{"formula": "ZnAsSe", "sg": "P-3m1", "xc": "PET-MAD-S 1.6 (machine-learned potential)", "frequency of the lowest Γ-point optical mode (negative values denote imaginary frequencies) [1/cm]": 34.19}
{"formula": "wurtzite CdO", "sg": "P63mc", "case": "+1% uniaxial strain along [1-100]", "xc": "MACE-MPA-0 (machine-learned potential)", "frequency of the lowest Γ-point optical mode (negative values denote imaginary frequencies) [1/cm]": 55.77}
{"formula": "MgZn5Te6", "sg": "P3m1", "case": "biaxially strained by +1.6% in the (10-10) plane, cell otherwise fixed", "xc": "r2SCAN", "frequency of the lowest Γ-point optical mode (negative values denote imaginary frequencies) [1/cm]": 24.43, "relative permittivity εr (electronic contribution, averaged over directions)": 7.297, "long-wavelength refractive index n∞ averaged over polarisation directions": 2.701}
{"formula": "α-PbBiVO5", "case": "P = 2.5 GPa", "xc": "r2SCAN", "frequency of the lowest Γ-point optical mode (negative values denote imaginary frequencies) [1/cm]": 46.56, "relative permittivity εr (electronic contribution, averaged over directions)": 5.170, "long-wavelength refractive index n∞ averaged over polarisation directions": 2.274}
{"formula": "MgLaAuGe2", "sg": "I-4m2", "xc": "HSE06", "frequency of the lowest Γ-point optical mode (negative values denote imaginary frequencies) [1/cm]": 26.65}
{"formula": "ZrNbAl4", "sg": "F-43m", "case": "under biaxial strain of -0.5% in the (001) plane", "xc": "r2SCAN", "frequency of the lowest Γ-point optical mode (negative values denote imaginary frequencies) [1/cm]": 158.5}
{"formula": "C40 CrSi2", "sg": "P6222", "case": "at 5 GPa", "xc": "PBEsol", "frequency of the lowest Γ-point optical mode (negative values denote imaginary frequencies) [1/cm]": 208.0, "mean κ_lat (T = 300 K) [W/m·K]": 28.79, "basal-plane (⊥ c) lattice thermal conductivity at room temperature [W/m·K]": 26.26, "c-axis component of the lattice thermal conductivity tensor at room temperature [W/m·K]": 33.87, "mean phonon thermal conductivity κph at room temperature, excluding phonon-isotope scattering [W/m·K]": 30.57, "lab value": "CrSi2 (P6222) at ambient pressure: thermal conductivity = 10.2 W/(m K) (300 K, bulk sample), thermal conductivity = 10.5 W/(m K) (single crystal, in the basal plane, 300 K, less the electrons' part), thermal conductivity = 14.5 W/(m K) (single crystal, along c, 300 K, less the electrons' part)"}
{"formula": "CdY3N", "sg": "Pmmm", "xc": "LDA", "frequency of the lowest Γ-point optical mode (negative values denote imaginary frequencies) [1/cm]": 60.71}
{"formula": "SnSi5C6", "sg": "Pmm2", "xc": "r2SCAN", "frequency of the lowest Γ-point optical mode (negative values denote imaginary frequencies) [1/cm]": 143.4, "mean κ_lat (T = 300 K) [W/m·K]": 140.8, "mean phonon thermal conductivity κph at room temperature, excluding phonon-isotope scattering [W/m·K]": 165.0}
{"formula": "Sr2CuZn", "sg": "R3m", "xc": "HSE06", "frequency of the lowest Γ-point optical mode (negative values denote imaginary frequencies) [1/cm]": 64.95}
{"formula": "hexagonal tungsten monocarbide", "sg": "P-6m2", "case": "under biaxial strain of -1.5% in the (11-20) plane", "xc": "r2SCAN", "frequency of the lowest Γ-point optical mode (negative values denote imaginary frequencies) [1/cm]": 608.1}
{"formula": "Co2C", "sg": "Pnnm", "case": "-1.5% biaxial strain in the (001) plane", "xc": "PBEsol", "frequency of the lowest Γ-point optical mode (negative values denote imaginary frequencies) [1/cm]": 160.5}
{"formula": "ordered Mg0.75Hg0.25Te", "sg": "P-43m", "case": "uniaxially strained by +3% along [001], zero transverse strain", "xc": "AM05", "frequency of the lowest Γ-point optical mode (negative values denote imaginary frequencies) [1/cm]": 35.50}
{"formula": "Na2CaHfTe4", "sg": "P2/m", "case": "P = 2 GPa", "xc": "PET-MAD-S 1.6 (machine-learned potential)", "frequency of the lowest Γ-point optical mode (negative values denote imaginary frequencies) [1/cm]": 43.93}
{"formula": "K2MgGeTe4", "sg": "I-42m", "case": "same cell size and shape as K2MgSnTe4", "xc": "vdW-DF2", "frequency of the lowest Γ-point optical mode (negative values denote imaginary frequencies) [1/cm]": 52.44}
{"formula": "Cr3N", "sg": "P6_322", "case": "under biaxial strain of -1.5% in the (0001) plane", "xc": "HSE06", "frequency of the lowest Γ-point optical mode (negative values denote imaginary frequencies) [1/cm]": -65.54}
{"formula": "Cs5AgCl4", "sg": "I4/mmm", "case": "uniaxially strained by +0.8% along [001]", "xc": "HSE06", "frequency of the lowest Γ-point optical mode (negative values denote imaginary frequencies) [1/cm]": 16.73}
{"formula": "K2NiF4-type Ca2SiO4", "sg": "I4/mmm", "case": "+2% biaxial strain in the (100) plane, other dimensions held", "xc": "HSE06", "frequency of the lowest Γ-point optical mode (negative values denote imaginary frequencies) [1/cm]": 180.3}
{"formula": "CuTlGeS4", "sg": "I-4", "xc": "r2SCAN", "frequency of the lowest Γ-point optical mode (negative values denote imaginary frequencies) [1/cm]": 67.51}
{"formula": "HfTi2Mo", "sg": "Immm", "case": "same cell size and shape as HfTi2Cr", "xc": "PBEsol", "frequency of the lowest Γ-point optical mode (negative values denote imaginary frequencies) [1/cm]": 106.0}
{"formula": "Be2HgZnTe4", "sg": "P3m1", "xc": "SevenNet-0 (machine-learned potential)", "frequency of the lowest Γ-point optical mode (negative values denote imaginary frequencies) [1/cm]": 22.24}
{"formula": "kotulskite (PdTe)", "sg": "P63/mmc", "case": "-2.25% uniaxial strain along [0001]", "xc": "PET-OMat-S (machine-learned potential)", "frequency of the lowest Γ-point optical mode (negative values denote imaginary frequencies) [1/cm]": 62.64}
{"formula": "K2Li2TiSe4", "sg": "C222", "case": "+1.5% shear strain between [100] and [001]", "xc": "r2SCAN", "frequency of the lowest Γ-point optical mode (negative values denote imaginary frequencies) [1/cm]": 30.45, "relative permittivity εr (electronic contribution, averaged over directions)": 4.004, "long-wavelength refractive index n∞ averaged over polarisation directions": 2.001}
{"formula": "Sc4N3", "sg": "I4/mmm", "xc": "SevenNet-0 (machine-learned potential)", "frequency of the lowest Γ-point optical mode (negative values denote imaginary frequencies) [1/cm]": 184.3}